DFT results

| compound | space group | system | functional | remark | result | measured |
|---|---|---|---|---|---|---|
| Mg4S3Te | Pm | +1.5% uniaxial strain along [010] | r²SCAN | - | cell parameter a 9.666 angstrom; cell length b 4.236 angstrom; length of lattice vector c 9.844 angstrom; mass per unit volume 2.650 g cm⁻³; mean nearest-neighbour distance 2.496 angstrom; shortest S–neighbor distance in the first coordination shell 2.439 angstrom | - |
| ordered Ge2Sn0.5Si0.5N4 | R3m | biaxial ε_∥ = -0.5%, (0001) plane | GGA-PBEsol | - | cell parameter a 5.823 angstrom; length of lattice vector c 14.48 angstrom; mass per unit volume 6.435 g cm⁻³; mean nearest-neighbour distance 1.896 angstrom; shortest Si–neighbor distance in the first coordination shell 1.798 angstrom; maximum first-shell Si–neighbour separation r_max 1.891 angstrom | - |
| SnGe7Si2 | R3m | +0.75% biaxial strain in the (0001) plane | GGA-PBE | - | cell parameter a 4.120 angstrom; length of lattice vector c 50.05 angstrom; mass per unit volume 4.627 g cm⁻³; mean nearest-neighbour distance 2.479 angstrom; shortest Si–neighbor distance in the first coordination shell 2.427 angstrom; maximum first-shell Si–neighbour separation r_max 2.495 angstrom | - |
| MoReS4 | P-3m1 | at 6 gigapascals | PBE+D3(BJ) | - | cell parameter a 3.079 angstrom; length of lattice vector c 22.85 angstrom; mass per unit volume 7.264 g cm⁻³; mean nearest-neighbour distance 2.380 angstrom; shortest Mo–neighbor distance in the first coordination shell 2.378 angstrom; maximum first-shell Mo–neighbour separation r_max 2.378 angstrom | - |
| ZrWMo2S8 | Pmm2 | +2% strain applied along the [100] axis | PBE+D3(BJ) | - | cell parameter a 3.293 angstrom; cell length b 11.96 angstrom; length of lattice vector c 5.604 angstrom; mass per unit volume 5.443 g cm⁻³; mean nearest-neighbour distance 2.426 angstrom; shortest S–neighbor distance in the first coordination shell 2.411 angstrom | - |
| ZrNbF6 | Fm-3m | biaxial ε_∥ = -1%, (111) plane | GGA-PBE | - | cell parameter a 8.355 angstrom; mass per unit volume 3.397 g cm⁻³; mean nearest-neighbour distance 2.084 angstrom; shortest Zr–neighbor distance in the first coordination shell 2.082 angstrom; maximum first-shell Zr–neighbour separation r_max 2.082 angstrom; perpendicular strain ε_⊥ along the (111) normal 1.820 % | - |
| Bi3MnWO9 | P21 | - | PBE+U | - | cell parameter a 5.574 angstrom; cell length b 5.619 angstrom; length of lattice vector c 12.74 angstrom; β (conventional cell) 101.2 ° | - |
| rutile-type RuO2 | - | +1% strain applied along the [001] axis | GGA-PBEsol | - | cell parameter a 4.450 angstrom; length of lattice vector c 3.123 angstrom; mass per unit volume 7.147 g cm⁻³; mean nearest-neighbour distance 1.932 angstrom; shortest O–neighbor distance in the first coordination shell 1.932 angstrom; maximum first-shell O–neighbour separation r_max 1.978 angstrom | unstrained RuO2 (rutile, P42/mnm): a = 4.497, c = 3.105 Å; unstrained RuO2 (tetragonal, P42/mnm): density 7.05 g/cm³ (298 K) |
| PbHgSTe | P4/mmm | - | GGA-PBEsol | - | cell parameter a 4.124 angstrom; length of lattice vector c 6.332 angstrom; mass per unit volume 8.749 g cm⁻³; mean nearest-neighbour distance 2.916 angstrom | - |
| Ga2BP3 | Imm2 | at 10 gigapascals | r²SCAN | - | cell parameter a 3.500 angstrom; cell length b 10.62 angstrom; length of lattice vector c 5.085 angstrom; mass per unit volume 4.274 g cm⁻³; mean nearest-neighbour distance 2.061 angstrom; shortest B–neighbor distance in the first coordination shell 1.934 angstrom | - |
| Al2B2N3Sb | P3m1 | at 15 gigapascals | GGA-PBEsol | - | cell parameter a 3.020 angstrom; length of lattice vector c 10.37 angstrom; mass per unit volume 4.854 g cm⁻³; mean nearest-neighbour distance 1.702 angstrom; shortest Al–neighbor distance in the first coordination shell 1.843 angstrom; maximum first-shell Al–neighbour separation r_max 1.858 angstrom | - |
| RbNa5S6 | Amm2 | - | LDA | - | cell parameter a 5.217 angstrom; cell length b 13.31 angstrom; length of lattice vector c 7.815 angstrom; mass per unit volume 2.403 g cm⁻³; mean nearest-neighbour distance 2.487 angstrom; shortest S–neighbor distance in the first coordination shell 2.116 angstrom | - |
| CrBr2 | C2/m | at 1.5 gigapascals | rVV10 | not the ground state | cell parameter a 7.069 angstrom; cell length b 3.646 angstrom; length of lattice vector c 5.952 angstrom; mass per unit volume 4.601 g cm⁻³; mean nearest-neighbour distance 2.548 angstrom; shortest Br–neighbor distance in the first coordination shell 2.548 angstrom | CrBr2 (C2/m): a = 7.114, b = 3.649, c = 6.217 Å (on the paper's own axes); CrBr2 (monoclinic, C2/m) at ambient pressure: density 4.37 g/cm³ (from X-ray cell) |
| Fe3Al | Fm-3m | - | GGA-PBEsol | - | cell parameter a 5.662 angstrom; mass per unit volume 7.120 g cm⁻³; mean nearest-neighbour distance 2.452 angstrom; shortest Al–neighbor distance in the first coordination shell 2.452 angstrom; maximum first-shell Al–neighbour separation r_max 2.452 angstrom | a = 5.789 Å (DO3, 298 K), density 6.72 g/cm³ (DO3, listed for Cr-containing Fe3Al (about 5% Cr, minor Mo, Nb, Zr, B)) |
| hexagonal HfRuP | - | - | GGA-PBEsol | - | cell parameter a 6.368 angstrom; length of lattice vector c 3.744 angstrom; mass per unit volume 11.76 g cm⁻³; mean nearest-neighbour distance 2.512 angstrom; shortest Hf–neighbor distance in the first coordination shell 2.650 angstrom; maximum first-shell Hf–neighbour separation r_max 3.316 angstrom | a = 6.414, c = 3.753 Å (powder X-ray diffraction) |
| α-quartz SiO2 | P3221 | +1.6% biaxial strain in the (0001) plane | LDA | - | cell parameter a 4.929 angstrom; length of lattice vector c 5.335 angstrom; mass per unit volume 2.666 g cm⁻³; mean nearest-neighbour distance 1.604 angstrom; shortest O–neighbor distance in the first coordination shell 1.604 angstrom; maximum first-shell O–neighbour separation r_max 1.608 angstrom | unstrained SiO2 (α-quartz, P3121): a = 4.91, c = 5.41 Å; unstrained SiO2 (β-quartz (low-temperature, trigonal), P3121): density 2.65 g/cm³ (298 K) |
| Y3Sc2InN6 | Cm | biaxial ε_∥ = -2%, (001) plane | GGA-PBEsol | - | cell parameter a 14.17 angstrom; cell length b 3.270 angstrom; length of lattice vector c 6.732 angstrom; mass per unit volume 6.076 g cm⁻³; mean nearest-neighbour distance 2.249 angstrom; shortest In–neighbor distance in the first coordination shell 2.248 angstrom | - |
| TaV2MoO6 | R3 | -0.5% uniaxial strain along [0001] | GGA-PBE | - | cell parameter a 4.907 angstrom; length of lattice vector c 15.27 angstrom; mass per unit volume 7.430 g cm⁻³; mean nearest-neighbour distance 2.003 angstrom; shortest Ta–neighbor distance in the first coordination shell 2.065 angstrom; maximum first-shell Ta–neighbour separation r_max 2.145 angstrom | - |
| Cr2P2VO8 | P21/c | - | PBE+U | - | cell parameter a 6.405 angstrom; cell length b 4.875 angstrom; length of lattice vector c 10.44 angstrom; β (conventional cell) 90.20 ° | - |
| SnSi2GeO8 | P1 | - | r²SCAN | - | cell parameter a 5.005 angstrom; cell length b 5.021 angstrom; length of lattice vector c 7.236 angstrom; mass per unit volume 3.429 g cm⁻³; mean nearest-neighbour distance 1.675 angstrom; shortest Sn–neighbor distance in the first coordination shell 1.934 angstrom | - |
| NaSr2SiI | P4mm | +2% uniaxial strain along [001] | GGA-PBEsol | - | cell parameter a 6.073 angstrom; length of lattice vector c 5.802 angstrom; mass per unit volume 2.741 g cm⁻³; mean nearest-neighbour distance 3.035 angstrom; shortest Sr–neighbor distance in the first coordination shell 3.059 angstrom; maximum first-shell Sr–neighbour separation r_max 3.411 angstrom | - |
| ordered Ga0.5Al0.5P0.5Sb0.5 | Pmm2 | biaxial ε_∥ = -2%, (010) plane | GGA-PBEsol | - | cell parameter a 4.007 angstrom; cell length b 4.148 angstrom; length of lattice vector c 5.686 angstrom; mass per unit volume 4.383 g cm⁻³; mean nearest-neighbour distance 2.441 angstrom; shortest Sb–neighbor distance in the first coordination shell 2.581 angstrom | - |
| PbSiSb2 | R3m | - | rev-vdW-DF2 | - | cell parameter a 4.160 angstrom; length of lattice vector c 28.12 angstrom; mass per unit volume 5.660 g cm⁻³; mean nearest-neighbour distance 2.700 angstrom | - |
| Sn2HfGeSi2N8 | Pm | biaxial ε_∥ = +1.6%, (001) plane | LDA | - | cell parameter a 8.288 angstrom; cell length b 3.201 angstrom; length of lattice vector c 8.175 angstrom; mass per unit volume 5.735 g cm⁻³; mean nearest-neighbour distance 1.835 angstrom; shortest Ge–neighbor distance in the first coordination shell 1.815 angstrom | - |
| Sn2SSe3 | P3m1 | +1% biaxial strain in the (0001) plane | PBE+D3(BJ) | - | cell parameter a 3.835 angstrom; length of lattice vector c 11.78 angstrom; mass per unit volume 5.605 g cm⁻³; mean nearest-neighbour distance 2.697 angstrom; shortest Sn–neighbor distance in the first coordination shell 2.638 angstrom; maximum first-shell Sn–neighbour separation r_max 2.731 angstrom | - |
| NbTi3O8 | P2/m | - | GGA-PBE | - | cell parameter a 4.705 angstrom; cell length b 2.984 angstrom; length of lattice vector c 9.420 angstrom; mass per unit volume 4.577 g cm⁻³; mean nearest-neighbour distance 1.983 angstrom; β (conventional cell) 90.57 ° | - |
| ordered Ga0.5Al0.5N | Cm | - | LDA | - | cell parameter a 16.20 angstrom; cell length b 3.120 angstrom; length of lattice vector c 5.050 angstrom; mass per unit volume 4.868 g cm⁻³; mean nearest-neighbour distance 1.891 angstrom; β (conventional cell) 90.00 ° | - |
| ordered In0.75Al0.25As | Pmm2 | - | GGA-PBEsol | - | cell parameter a 4.233 angstrom; cell length b 8.470 angstrom; length of lattice vector c 5.967 angstrom; mass per unit volume 5.209 g cm⁻³; mean nearest-neighbour distance 2.546 angstrom | - |
| Zn5S3Se2 | R3m | at 2 GPa | GGA-PBEsol | - | cell parameter a 3.828 angstrom; length of lattice vector c 47.06 angstrom; mass per unit volume 4.846 g cm⁻³; mean nearest-neighbour distance 2.320 angstrom; shortest S–neighbor distance in the first coordination shell 2.292 angstrom; maximum first-shell S–neighbour separation r_max 2.325 angstrom | - |
| AgCuGa2Se4 | I-4 | biaxial ε_∥ = +2%, (001) plane | GGA-PBEsol | - | cell parameter a 5.854 angstrom; length of lattice vector c 10.90 angstrom; mass per unit volume 5.572 g cm⁻³; mean nearest-neighbour distance 2.451 angstrom; shortest Ga–neighbor distance in the first coordination shell 2.442 angstrom; maximum first-shell Ga–neighbour separation r_max 2.461 angstrom | - |
| K2PbSnBr6 | P4/mmm | at 2 GPa | GGA-PBE | - | cell parameter a 5.757 angstrom; length of lattice vector c 11.51 angstrom; mass per unit volume 3.848 g cm⁻³; mean nearest-neighbour distance 3.096 angstrom; shortest Sn–neighbor distance in the first coordination shell 2.840 angstrom; maximum first-shell Sn–neighbour separation r_max 2.878 angstrom | - |
| TaIrO4 | P21/c | - | r²SCAN | - | cell parameter a 4.993 angstrom; cell length b 4.960 angstrom; length of lattice vector c 4.971 angstrom; mass per unit volume 11.79 g cm⁻³; mean nearest-neighbour distance 2.011 angstrom; β (conventional cell) 90.33 ° | - |